Computed values

Q: What does MACE-MPA-0 (machine-learned potential) give for Ge2HfO4 (space group P42/mbc) (remark: without LO-TO splitting)?
A: The top zone-centre optical mode is 605 cm-1.

Task: estimate the DFT-PBEsol result for ordered Ba0.25Sr0.75O (space group Pm-3m) (+2% biaxial strain in the (001) plane) (remark: without LO-TO splitting).
Answer: top zone-centre optical mode 305 cm-1

Task: estimate the DFT (r2SCAN) result for NaY2AgSe4 (space group P2/m) (at 4 GPa) (remark: without LO-TO splitting).
Answer: top zone-centre optical mode 232 cm-1

Task: estimate the DFT-PBEsol result for SrCa5As3At3 (space group Cm) (at 6 GPa) (remark: without LO-TO splitting).
Answer: top zone-centre optical mode 251 cm-1

Task: estimate the DFT-PBEsol result for VCr2 (space group Fd-3m) (remark: without LO-TO splitting).
Answer: top zone-centre optical mode 475 cm-1

Q: What does DFT-PBEsol give for NaGaO2 (space group R-3m) (+3% biaxial strain in the (0001) plane, other dimensions held) (remark: without LO-TO splitting)?
A: The top zone-centre optical mode is 518 cm-1.

Task: estimate the hybrid DFT (HSE06) result for Ba3HfZr2O9 (space group P-3m1) (+2.25% shear strain between [0001] and [11-20]) (remark: without LO-TO splitting).
Answer: top zone-centre optical mode 798 cm-1

Task: estimate the hybrid DFT (HSE06) result for TiSe (space group P63/mmc) (remark: without LO-TO splitting).
Answer: top zone-centre optical mode 277 cm-1

Q: What does DFT (r2SCAN) give for MgPbSeS (space group P1) (remark: without LO-TO splitting)?
A: The top zone-centre optical mode is 366 cm-1.

Task: estimate the SevenNet-0 (machine-learned potential) result for Hf4Al (space group I4/m) (remark: without LO-TO splitting).
Answer: top zone-centre optical mode 223 cm-1

Q: What does MACE-MPA-0 (machine-learned potential) give for Sc2SnSiO7 (space group Cm) (remark: without LO-TO splitting)?
A: The top zone-centre optical mode is 984 cm-1.

Q: What does hybrid DFT (HSE06) give for Si5Sn (space group P3m1) (remark: without LO-TO splitting)?
A: The top zone-centre optical mode is 502 cm-1.

Task: estimate the r²SCAN+D3(BJ) result for TaPt2SSe5 (space group P3m1) (+1.6% biaxial strain in the (0001) plane, other dimensions held) (remark: without LO-TO splitting).
Answer: top zone-centre optical mode 320 cm-1

Q: What does hybrid DFT (HSE06) give for double perovskite Sr2AlTaO6 (space group Fm-3m) (-2.4% uniaxial strain along [001]) (remark: without LO-TO splitting)?
A: The top zone-centre optical mode is 901 cm-1.

Task: estimate the DFT (r2SCAN) result for Mg2CdNi3Zn2 (space group Immm) (remark: without LO-TO splitting).
Answer: top zone-centre optical mode 310 cm-1

Q: What does DFT-PBEsol give for Cs2AgI (space group R3m) (remark: without LO-TO splitting)?
A: The top zone-centre optical mode is 66 cm-1.

Task: estimate the PET-MAD-S 1.6 (machine-learned potential) result for ordered In0.25Ga0.25Al0.5Sb0.5As0.5 (space group Cm) (+1.2% uniaxial strain along [010]) (remark: without LO-TO splitting).
Answer: top zone-centre optical mode 336 cm-1

Task: estimate the DFT (r2SCAN) result for LiHgBiF6 (space group P3) (+0.5% uniaxial strain along [0001]) (remark: without LO-TO splitting).
Answer: top zone-centre optical mode 415 cm-1

Task: estimate the SOGGA result for TaNbAsP (space group Pc) (+1.5% biaxial strain in the (010) plane, other dimensions held) (remark: without LO-TO splitting).
Answer: top zone-centre optical mode 369 cm-1

Q: What does BEEF-vdW give for Y2C electride (space group R-3m) (+1.6% biaxial strain in the (0001) plane, other dimensions held) (remark: without LO-TO splitting)?
A: The top zone-centre optical mode is 359 cm-1.

Q: What does DFT (r2SCAN) give for MgO2 (space group Pa-3) (-1.5% biaxial strain in the (001) plane) (remark: without LO-TO splitting)?
A: The top zone-centre optical mode is 921 cm-1.

Q: What does DFT (r2SCAN) give for InAl3P3As (space group Pmm2) (remark: without LO-TO splitting)?
A: The top zone-centre optical mode is 449 cm-1.

Q: What does DFT (r2SCAN) give for Cu2GaAsSe4 (space group I-42m) (remark: without LO-TO splitting)?
A: The top zone-centre optical mode is 229 cm-1.

Task: estimate the DFT (r2SCAN) result for Ba2MnTeO6 (space group Fm-3m) (-0.75% biaxial strain in the (001) plane) (remark: not the ground state; without LO-TO splitting).
Answer: top zone-centre optical mode 664 cm-1

Task: estimate the PET-OMat-S+D3(BJ) (machine-learned potential) result for ordered Cd0.25Mg0.75Se0.25Te0.75 (space group Amm2) (remark: without LO-TO splitting).
Answer: top zone-centre optical mode 289 cm-1

Q: What does DFT (r2SCAN) give for ordered In0.4Al0.6As0.4Sb0.6 (space group R3m) (-3% biaxial strain in the (0001) plane) (remark: without LO-TO splitting)?
A: The top zone-centre optical mode is 370 cm-1.

Q: What does DFT-PBEsol give for TiAuZn (space group P4mm) (remark: without LO-TO splitting)?
A: The top zone-centre optical mode is 236 cm-1.

Q: What does rev-vdW-DF2 give for Au2Ga2Se3Te (space group C2) (remark: without LO-TO splitting)?
A: The top zone-centre optical mode is 237 cm-1.

Q: What does DFT-PBEsol give for anti-ThCr2Si2-type Gd2BiO2 (-0.5% uniaxial strain along [001]) (remark: without LO-TO splitting)?
A: The top zone-centre optical mode is 505 cm-1.

When KN3 (I4/mcm) is measured, the highest zone-centre phonon is 2030 cm⁻¹ (powder, IR spectroscopy).
Q: What does PET-OMat-S (machine-learned potential) give for KN3 (space group R-3m) (remark: without LO-TO splitting)?
A: The top zone-centre optical mode is 2165 cm-1.

Task: estimate the DFT (r2SCAN) result for WCo (space group Pmma) (+1.5% biaxial strain in the (001) plane) (remark: without LO-TO splitting).
Answer: top zone-centre optical mode 266 cm-1

Task: estimate the vdW-DF3-opt2 result for Ca2MgS3 (space group P-3m1) (remark: without LO-TO splitting).
Answer: top zone-centre optical mode 343 cm-1